tetragonal O6Pb2ScTa in P4/mbm, #127, -1% uniaxial strain along [100] by HSE => volume per atom 13.3 A^3/atom
tetragonal Ge2STe3Zn2 in P4/mmm, #123 by r²SCAN => volume per atom 23.5 A^3/atom
rhombohedral Mn2O3 in R-3, #148, -3% biaxial strain in the (0001) plane, other dimensions held by HSE => calculated energy gap 0.20 eV; vs observed: unstrained Mn2O3 (ζ, perovskite, P-1): band gap = 0.45 eV (direct)
hexagonal Rh7V in P-6m2, #187, on the lattice of VCo7 by SevenNet-l3i5 (machine-learned potential) => Hill shear modulus 127.9 GPa, modulus of elasticity (Hill average) 318.6 GPa, elastic stiffness c11 426.8 GPa, elastic stiffness c12 184.9 GPa, elastic stiffness c13 31.65 GPa, elastic stiffness c33 530.0 GPa
tetragonal Ge2Ni2PdPt in P4mm, #99 by SevenNet-0 (machine-learned potential) => lowest Γ-point phonon frequency excluding acoustic modes (imaginary reported as negative) 44.63 1/cm
C20H8O2 in P21/c by AK13 (remark: doubtful) => hole effective mass mh* harmonically averaged over directions 5.719 m_0
cubic PuSi in F-43m, #216 by r²SCAN (remark: not the ground state) => volume per atom 33.3 A^3/atom; vs observed: PuSi (Pnma): volume = 21.85 Å³/atom (diffraction)
monoclinic CoNa2O4Sc in P2/m, #10 by r²SCAN (remark: doubtful) => average electron effective mass 1.10 m_0
trigonal HfSe6Zr2 in P-31c, #163 by r²SCAN0 => calculated energy gap 1.97 eV
trigonal C4HfNbSi2 in P3m1, #156 by LAK => R at 589 nm 25.47 %, index of refraction n for 589 nm light 2.660, extinction coefficient at 589 nm 0.938, index of refraction n for 193 nm light 2.817, extinction coefficient at 193 nm 1.782
tetragonal InPu2Rh2 in P4/mbm, #127, +1.5% shear strain between [110] and [001] by GGA-PBEsol => calculated energy gap 0.00 eV
ScRh2CoB in P4/mmm by r²SCAN => calculated energy gap 0.00 eV
Sc2Pt2Ge3 in Cmcm by PET-OMat-S (machine-learned potential) => Hill shear modulus 39.07 GPa, modulus of elasticity (Hill average) 105.5 GPa, Poisson's ratio (Voigt–Reuss–Hill average) 0.351, aggregate compressional wave velocity VP 4.306 km/s, aggregate shear-wave velocity VS 2.064 km/s, Debye characteristic temperature from elastic data 263.4 K
Ga2InSe2Te, 2D slab, +3% uniaxial strain in its plane, at right angles to a shortest lattice vector by r²SCAN (remark: doubtful) => E_vac − E_VBM 5.46 eV
orthorhombic SSeTi in I212121, #24 by GGA-PBEsol (remark: without LO-TO splitting) => highest Γ-point phonon frequency 420 1/cm
rhombohedral Al2As2Ca in R-3m, #166, +3.6% shear strain between [1-100] and [11-20] by r²SCAN => E(ε) − E(0) 4.884 meV per atom, shear stress component 1.864 GPa